Computed values

We ran PBE0@PBE on Li<sub>2</sub>SeS (No. 186) and found that its computed bandgap energy is 2.1 eV.

We ran PBE on the rock salt YN(001) surface (12.3 Å thin film) and found that its computed bandgap energy is 0.2 eV. Measurements on bulk YN (Fm-3m) find a band gap of 1.5 eV.

When the CdZnTe<sub>2</sub>(110) surface (No. 122) (8.9 Å thin film) is calculated with PBE, the computed bandgap energy is 1.7 eV.

When the omega-Zr(0001) surface (No. 191) (8.3 Å thin film) is calculated with PBE, the computed bandgap energy is 0.0 eV. When bulk Zr (ω, P6/mmm) is measured, the band gap is 0 eV (a metal, no gap).

When the Cd<sub>2</sub>SiO<sub>4</sub>(010) surface (No. 55) (14.6 Å thin film) is calculated with HSE06+D4, the computed bandgap energy is 1.9 eV.

We ran PBE on the (110) surface of Pb7S6Se (C2/m) (8.3 Å film) and found that its computed bandgap energy is 1.2 eV.

We ran HSEsol on PtSnMoSe6 (R3) and found that its computed bandgap energy is 0.0 eV.

We ran HSE06@PBE on the ZnSe(110) surface (8.1 Å thin film) and found that its computed bandgap energy is 2.8 eV. Experimentally, bulk ZnSe (F-43m) has a band gap of 2.7 eV (bulk).

When the β-Ge<sub>3</sub>N<sub>4</sub>(0001) surface (No. 176) (7.7 Å thin film) is calculated with r²SCAN, the computed bandgap energy is 1.2 eV.

When ScGa3O6 (R3) is calculated with PBE0, the computed bandgap energy is 5.4 eV.

We ran HSE06@PBE on TaNbO<sub>5</sub> (No. 26) and found that its computed bandgap energy is 4.6 eV.

When the HfSnO<sub>4</sub>(100) surface (No. 65) (10.2 Å thin film) is calculated with PBE, the computed bandgap energy is 1.1 eV.

When a nanosheet of In<sub>2</sub>SeS (No. 160) (4L) is calculated with r²SCAN+D3(BJ), the computed bandgap energy is 1.3 eV.

We ran PBE on In<sub>5</sub>GaAl<sub>2</sub>P<sub>6</sub>As<sub>2</sub> (No. 8) and found that its computed bandgap energy is 0.4 eV.

When β-quartz SiO<sub>2</sub> is calculated with HSEsol, the computed bandgap energy is 7.3 eV. Experiment gives SiO2 (amorphous, fused silica) a band gap of 9.0 eV (298 K).

We ran r²SCAN on Rb<sub>2</sub>Pd<sub>3</sub>Se<sub>4</sub> (No. 70) and found that its computed bandgap energy is 1.1 eV.

We ran PBEsol on the rutile SnO<sub>2</sub>(001) surface (8.0 Å thin film) and found that its computed bandgap energy is 0.6 eV. When SnO2 (P42/mnm) is measured, the band gap is 3.7 eV (n-type).

When Zr2N2O (Cm) is calculated with HSE06@PBE, the computed bandgap energy is 2.9 eV.

We ran HSE03 on Al<sub>2</sub>InGa<sub>3</sub>Sb<sub>6</sub> (No. 8) and found that its computed bandgap energy is 0.6 eV.

We ran PBEsol on the Mo<sub>2</sub>N(11-20) surface (No. 166) (7.2 Å thin film) and found that its computed bandgap energy is 0.0 eV. Experiment gives bulk Mo2N (phase not stated) a band gap of 0 eV (a metal, no gap).

We ran LDA on the Cd<sub>2</sub>STe(11-20) surface (No. 156) (4.3 Å thin film) and found that its computed bandgap energy is 2.2 eV.

We ran RPBE on the TaAs<sub>2</sub>(001) surface (No. 12) (13.5 Å thin film) and found that its computed bandgap energy is 0.0 eV.

We ran HSE06 on orthorhombic ZnGeN<sub>2</sub> and found that its computed bandgap energy is 3.3 eV. Experimentally, ZnGeN2 (Pna21) has a band gap of 3.4 eV (direct).

We ran rev-vdW-DF2 on r-BN and found that its computed bandgap energy is 4.1 eV. When it is measured, the optical gap is 5.95 eV (3-layer polytype, 8 K, micro-photoluminescence).

We ran r²SCAN on the (11-20) surface of HgCdSTe (R3m) (8.9 Å film) and found that its computed bandgap energy is 1.4 eV.

We ran HSEsol on a nanosheet of WMoSe<sub>3</sub>Te (No. 31) (1 ML) and found that its computed bandgap energy is 1.8 eV.

We ran HSEsol on the GaAlO<sub>3</sub>(100) surface (No. 31) (10.7 Å thin film) (remark: doubtful: the cells may differ in a second way, such as a distortion that only some of them made, so their differences needn't come from the stated change) and found that its computed bandgap energy is 4.1 eV. Experimentally, GaAlO3 (alloy, R-3c) has a band gap of 6.45 eV (film, XPS energy-loss onset).

We ran HSE06@PBE on the wurtzite CdSe(10-10) surface (No. 186) (11.2 Å thin film) and found that its computed bandgap energy is 1.9 eV. When bulk CdSe (hexagonal, P63mc) is measured, the band gap is 1.74 eV.

We ran LDA on Mo4Se5S3 (Cm) and found that its computed bandgap energy is 0.8 eV.

We ran LDA on the Al<sub>4</sub>P<sub>2</sub>AsSb(11-20) surface (No. 160) (4.1 Å thin film) and found that its computed bandgap energy is 1.9 eV.

When a nanosheet of Pb<sub>3</sub>SnO<sub>4</sub> (No. 6) (2L) is calculated with LAK, the computed bandgap energy is 1.7 eV.

We ran HSE03 on Zn<sub>5</sub>S<sub>2</sub>Se<sub>2</sub>Te (No. 44) and found that its computed bandgap energy is 2.0 eV.